According to PBE0-1/3, ordered Hg0.5Mg0.5Se (Cm) (at p = 4 GPa) has a theoretical band gap of 2.84 eV. According to PBEsol, CaZn2As2 (P-3m1) has an elastic constant C33 of 111.2 GPa, an elastic constant C44 of 22.46 GPa, a Poisson's ratio (Hill average) of 0.273, a longitudinal speed of sound in a polycrystal of 4.590 km/s, a transverse speed of sound in a polycrystal of 2.563 km/s and an elastic Debye temperature of 311.1 K. According to HSE06, K2HgF5 (P4/mmm) has a lowest optical phonon at the zone centre (negative if imaginary) of -61.64 cm⁻¹. According to PBEsol, V2Cu (P21/m) has a volume of 12.4 Å³/atom. At the HSE12 level, TaRhPdAg (Pmmm) shows a lowest optical phonon at the zone centre (negative if imaginary) of 75.11 cm⁻¹. At the mBEEF level, RbMgAgTe2 (I-4m2) shows a mean electron effective mass of 0.21 m_e. According to PBEsol, LaPtAs (Cmcm) has a volume of 21.9 Å³/atom. At the MACE-MPA-0 (machine-learned potential) level, antiperovskite Co3MgC (Pm-3m) shows a lowest optical phonon at the zone centre (negative if imaginary) of 128.7 cm⁻¹. At the r2SCAN+D3(BJ) level, YHAt2 (P63/mmc) shows a hole mass (harmonic mean over directions) of 1.057 m_e. According to LDA, SiSe2 (I-42d) has a volume of 24.3 Å³/atom. In the lab, SiSe2 (Ibam) shows a volume of 28.25 Å³/atom (diffraction). According to PBEsol, ZnGeTeO6 (P312) has a static dielectric constant of 14.0. At the r2SCAN level, Cd2Sc3InO8 (R-3m) (-1.2% biaxial strain in the (0001) plane) shows a lowest optical phonon at the zone centre (negative if imaginary) of 106.9 cm⁻¹, a mean electronic relative permittivity of 4.191, a long-wavelength refractive index (mean over directions) of 2.047 and a birefringence (extraordinary less ordinary index) of 0.027. According to r2SCAN, Ti4ZnCoN2 (Amm2) (remark: doubtful: the cell and its end members may not have kept one structure) has an energy of mixing from Ti2ZnN and Ti2CoN in the Cmcm structure of -6.506 meV/atom. According to PBEsol, Ti3Nb2Au (P4/mmm) has a bulk modulus of 152 GPa. At the PBEsol level, Cu2Hg2In2TeS5 (P1) (remark: without LO-TO splitting) shows a highest zone-center phonon frequency of 314 cm-1. At the PBEsol level, MoCu3Zn2 (P4/mmm) shows a phonon-limited resistivity at 300 K of 10.5 μΩ cm. According to HSE06, SrAuNiZn (R3m) has a density of states within about 0.2 eV of the Fermi level of 0.434 states/eV per atom and a mean Fermi velocity of 6.384 10⁵ m/s. According to HISS, Zr3Rh2NiGa3 (P-62m) has a volume of 16.2 Å³/atom. According to HSE06, Ga2AlIn2Sb5 (R3m) has a formation energy of -0.23 eV/atom. According to PBE0-1/3, MgBe2N2 (P-3m1) has a theoretical smallest direct gap of 8.048 eV. According to PET-OMAD-S (machine-learned potential), Zn3S2Te (Imm2) has a lowest optical phonon at the zone centre (negative if imaginary) of 63.29 cm⁻¹, a mean lattice thermal conductivity at 300 K of 15.02 W/(m K) and a mean lattice thermal conductivity at 300 K with a single isotope of each element of 16.29 W/(m K). At the MACE-MPA-0 (machine-learned potential) level, In4SbPBi2 (I-4) (under biaxial strain of +3% in the (001) plane, other dimensions fixed) (remark: without LO-TO splitting) shows a highest zone-center phonon frequency of 245 cm-1. At the TASK level, ZnGa2Se4 (P-42m) shows a theoretical band gap of 2.40 eV. Measurements on ZnGa2Se4 (phase not stated) find a band gap of 2.2 eV (298 K, approximate). At the LDA level, Zn4S2SeTe (Cm) shows a lowest optical phonon at the zone centre (negative if imaginary) of 48.61 cm⁻¹. At the PBEsol level, Cs2SnCl4I2 (I4/mmm) shows a volume of 35.0 Å³/atom. According to r2SCAN, MgZnSSe (P-4m2) has a static dielectric constant of 7.8. According to r2SCAN+rVV10, FeTe (P63/mmc) has a density of states within about 0.4 eV of the Fermi level of 0.926 states/eV per atom, a spin polarisation near the Fermi level of -47.95 % and a largest spin moment on one atom of 2.790 μB. Experimentally, FeTe (P4/nmm) has an ordered moment of 2 μB (for Fe, approximate, slightly off-stoichiometric). According to r2SCAN, NbNi4Ga (C2/m) (remark: without LO-TO splitting) has a highest zone-center phonon frequency of 305 cm-1. According to MACE-MPA-0 (machine-learned potential), SmBi2O4Br (P4/mmm) (remark: without LO-TO splitting) has a highest zone-center phonon frequency of 514 cm-1. According to r2SCAN, CdTiO3 (R3c) has a theoretical band gap of 3.07 eV. Experiment gives CdTiO3 (Pnma) a band gap of 2.8 eV (powder, diffuse reflectance). According to HSE06, ZrSi2 (Cmcm) ((001)-plane biaxial strain: -1%) (remark: without LO-TO splitting) has a highest zone-center phonon frequency of 454 cm-1. At the optB86b-vdW level, α-KHF2 (I4/mcm) shows a theoretical band gap of 7.21 eV.